{"formula": "Ag4CuIn5", "sg": "P3m1", "xc": "DFT (PBEsol)", "volume [Å3/atom]": 19.6}
{"formula": "C3H6N8", "sg": "P-1", "case": "(001) in-plane biaxial strain of +2%, no out-of-plane cell relaxation", "xc": "r2SCAN+D4", "remark": "doubtful", "electron effective mass m* [m_0]": 4.17}
{"formula": "Hf3 Pt1", "sg": "Pm-3n", "xc": "DFT (LDA)", "volume [Å3/atom]": 18.5}
{"formula": "defect chalcopyrite manganese selenogallate", "measured": "band gap = 2.5 eV (single crystal, 298 K, optical absorption edge)", "xc": "PBEsol+DMFT", "theoretical band gap [eV]": 2.09}